DFT results

Formula & Symmetry & Case & Theory & Remark & Result & observed \\
\hline
Mg$_{3}$YLu$_{2}$Co$_{2}$Au & Amm2 & - & vdW-DF-C09 & doubtful: it includes the strain energy of another functional's geometry & formation energy from the elements -0.27 eV per atom & - \\
Zr3TiSb4 & P-6m2 & P-6m2 order with 50% unlike pairs & HSE06 hybrid DFT & doubtful: it includes the strain energy of another functional's geometry & formation energy from the elements -0.72 eV per atom & - \\
Sc3SnO2 & P63/mmc & +0.75% shear strain between [0001] and [1-100] & r2SCAN meta-GGA & - & calculated E$_{gap}$ 0.00 eV & - \\
ZrRuCoGa & F$\bar{4}$3m & - & DFT (PBEsol) & - & mean atomic volume 14.2 A^3/atom & - \\
Mn$_{3}$Pd & Imm2 & - & MACE-MPA-0 (machine-learned potential) & - & formation energy from the elements 0.06 eV per atom & - \\
Kr & P63/mmc & at 8 GPa & HSE06+D3 & - & calculated direct band gap 9.307 eV; directionally averaged hole effective mass (harmonic mean) 1.058 mₑ & Kr (Fm-3m) at ambient pressure: band gap = 11.6 eV (exciton series limit in absorption and reflection) \\
MgCu2SiSSe3 & Cm & - & DFT (PBEsol) & - & m$_{e}$* 0.14 mₑ & - \\
Ga$_{3}$NP$_{2}$ & P3m1 & - & HSE06 hybrid DFT & doubtful: it includes the strain energy of another functional's geometry & formation energy from the elements -0.29 eV per atom & - \\
Bi$_{2}$O$_{2}$Te & I4/mmm & - & DFT (PBEsol) & - & mean atomic volume 19.9 A^3/atom & - \\
ZrTi2N & Cmmm & - & HSE06 hybrid DFT & - & calculated E$_{gap}$ 0.00 eV & - \\
AuIn$_{2}$SnBi & P3m1 & (0001) biaxial strain, ε = +3% & BLYP & doubtful & energy difference ΔE with respect to the unstrained lattice 3.214 meV per atom & - \\
p-chloranil (C$_{6}$Cl$_{4}$O$_{2}$) & - & (001) biaxial strain, ε = +4.5% & HSE06+D3 & - & longest Cl bond length in the first coordination shell 1.686 Å; relative change in the (001) interplanar spacing -4.072 % & - \\
Rb$_{2}$GeBr$_{4}$ & I4/mmm & - & PET-MAD-S 1.6 (machine-learned potential) & - & elastic stiffness constant C$_{44}$ 4.48 GPa; isotropic Poisson ratio (VRH) 0.308; aggregate compressional wave velocity V$_{P}$ 2.810 km s⁻¹; polycrystalline shear wave velocity 1.480 km s⁻¹; elastic Debye temperature θ$_{D}$ 148.3 K & - \\
Ge2N2O & Cmc21 & +0.75% uniaxial strain along [100] & r2SCAN meta-GGA & - & calculated E$_{gap}$ 3.28 eV & - \\
Nb$_{2}$WMoCo$_{8}$ & P3m1 & - & SevenNet-l3i5 (machine-learned potential) & - & lowest zone-center optical phonon frequency (negative if imaginary) 19.37 cm-1 & - \\
Pb$_{2}$MgZn$_{3}$S$_{6}$ & Pm & - & r2SCAN meta-GGA & - & calculated E$_{gap}$ 1.87 eV & - \\
Cs$_{2}$Ba$_{2}$STe$_{2}$ & C2/m & - & r2SCAN meta-GGA & - & directionally averaged hole effective mass (harmonic mean) 0.615 mₑ & - \\
Hf$_{2}$C & P$\bar{3}$m1 & - & TPSS & doubtful: it includes the strain energy of another functional's geometry & formation energy from the elements -0.74 eV per atom & - \\
MnFe2SiGe & Pm & - & DFT (PBEsol) & - & net spin moment 0.94 μB per atom & - \\
C$_{5}$H$_{6}$N$_{2}$O$_{5}$ & P$\bar{1}$ & (001) biaxial strain, ε = +1.2% & r2SCAN+D3(BJ) & doubtful & m$_{e}$* 7.03 mₑ & - \\
SrMg2P2O8 & R3m & - & PBE0 & - & calculated direct band gap 6.171 eV & - \\
C$_{12}$H$_{8}$O$_{2}$S & C2/c & external pressure of 1 GPa & GAM & - & m$_{e}$* 3.56 mₑ & - \\
LuCrB$_{4}$ & Cmmm & - & PET-OMat-S (machine-learned potential) & - & formation energy from the elements -0.69 eV per atom & - \\
Ag2YGaGeO6 & C2 & - & HSE06 hybrid DFT & - & m$_{e}$* 0.46 mₑ & - \\
TiVO$_{4}$ & Pmc2$_{1}$ & (001) biaxial strain, ε = -0.75% & MS2 & - & net spin moment 0.17 μB per atom & - \\
gamma-MnS & - & external pressure of 6 GPa & WC & not the ground state & electronic density of states near the Fermi level (within about 0.2 eV) 0.695 states/eV per atom; mean Fermi speed 2.771 10⁵ m/s; largest local magnetic moment (spin contribution) 0.000 μB & MnS (wurtzite, P63mc) at ambient pressure: ordered moment = 5 μB (for Mn) \\
Mg$_{2}$MoO$_{5}$ & Cmcm & external pressure of 5 GPa & DFT (PBEsol) & - & mean atomic volume 11.4 A^3/atom & - \\
MgBH$_{5}$ & C2/c & - & HSE06 hybrid DFT & - & density 1.069 g cm⁻³; mean nearest-neighbour (NN) spacing 1.385 Å; lattice constant a 6.404 Å; b 6.926 Å; lattice parameter c 6.435 Å; lattice angle β of the conventional cell 119.1 degrees & - \\
TiRu$_{2}$Si & Fm$\bar{3}$m & uniaxial strain ∥ [110]: +1% & LAK & - & energy difference ΔE with respect to the unstrained lattice 1.499 meV per atom; longitudinal stress in uniaxial tension (+) or compression (−) 3.530 GPa & - \\
beta-BiNbO$_{4}$ & - & (010) biaxial strain, ε = +1% & revTPSS & - & calculated direct band gap 2.798 eV & BiNbO4 (P-1): optical gap = 3.36 eV (at an unstated temperature, by diffuse reflectance, on a polycrystal) \\
LiSc$_{4}$Ru$_{2}$ & R$\bar{3}$m & - & r2SCAN meta-GGA & - & calculated E$_{gap}$ 0.00 eV & - \\
FeWO$_{4}$Cl & Pmmn & ↑↓↑↓ spin order & HSE06 hybrid DFT & - & calculated E$_{gap}$ 3.55 eV & - \\